Crystal & Symmetry & System & measured & Method & Remark & Cell volume per atom [A^3/atom] \\
\hline
PdPtGeSi & Pm & - & - & r2SCAN & - & 15.6 \\
CuNi4GaSe8 & F-43m & -1.5% biaxial strain in the (110) plane & - & PBEsol & - & 18.0 \\
Sn$_3$PbTe$_4$ (tin lead telluride) & Pm$\bar{3}$m & - & - & PBEsol & - & 33.0 \\
ordered CuIn$_{0.5}$Ga$_{0.5}$Se$_2$ & I$\bar{4}$ & (001) biaxial strain, ε = +2% & - & PET-MAD-S 1.6 (machine-learned potential) & - & 23.5 \\
Sc$_2$ZnSi (scandium zinc silicide) & P4/mmm & - & - & PET-OMAD-S (machine-learned potential) & doubtful: it relaxed to a cell whose proportions differ from the given one's by over 8% & 17.4 \\
γ-Cu$_3$Sn & Fm$\bar{3}$m & - & Cu3Sn (Cmcm): volume 14.29 Å³/atom (293 K, diffraction) & PBEsol & - & 13.9 \\
ordered Cu$_2$Sb$_{0.25}$As$_{0.75}$ & Amm2 & (010) biaxial strain, ε = -1% & - & PBE & - & 14.9 \\
LaY$_3$O$_6$ (lanthanum yttrium oxide) & R3 & (0001) biaxial strain, ε = -1% & - & PBEsol & - & 14.7 \\
zinc-blende iron mononitride & F$\bar{4}$3m & - & volume 9.99 Å³/atom (diffraction) & LDA & doubtful & 8.9 \\
ordered W$_{0.75}$Mo$_{0.25}$S$_{0.5}$Se$_{1.5}$ & P3m1 & - & - & GFN1-xTB (tight binding) & - & 18.5 \\
Ti$_3$Co$_3$GeSi$_2$ & P$\bar{6}$2m & - & - & SevenNet-l3i5 (machine-learned potential) & - & 13.2 \\
L11 NiCu & - & - & - & PBEsol & - & 10.7 \\
W2MoN3 & Immm & - & - & MACE-MPA-0 (machine-learned potential) & - & 10.6 \\
Cd2SnMgO4 & P4mm & at 10 GPa & - & r2SCAN & - & 12.7 \\
Pb2Sn2SeSTe2 & Pm & +1% biaxial strain in the (001) plane & - & PET-OMAD-S (machine-learned potential) & - & 29.3 \\
beta-Ge3N4 & P63/m & - & - & r2SCAN+D3(BJ) & - & 12.2 \\
W$_3$ZrN$_4$ (tungsten zirconium nitride) & P3m1 & - & - & PBE & - & 12.7 \\
ZrOSe & I$\bar{4}$m2 & - & - & PBEsol & - & 19.8 \\
Hf$_2$NbC$_3$ (hafnium niobium carbide) & P$\bar{3}$m1 & - & - & PBE & - & 12.1 \\
intermetallic AgNiAl$_2$ & P$\bar{6}$m2 & - & - & PBE & - & 14.8 \\
InAlO$_3$ (indium aluminum oxide) & R3c & - & - & PBEsol & - & 10.3 \\
GeSe & Pnma & - & volume 22.91 Å³/atom (diffraction) & PET-OMAD-S (machine-learned potential) & - & 21.8 \\
WMo$_2$S$_6$ (tungsten molybdenum sulfide) & Cm & uniaxial [010] strain of +0.75% & - & PBE+D3(BJ) & - & 17.3 \\
ordered Ba$_{0.5}$Sr$_{0.5}$ZrO$_3$ & Pmm2 & - & - & rigid-ion Morse (force field) & doubtful & 14.6 \\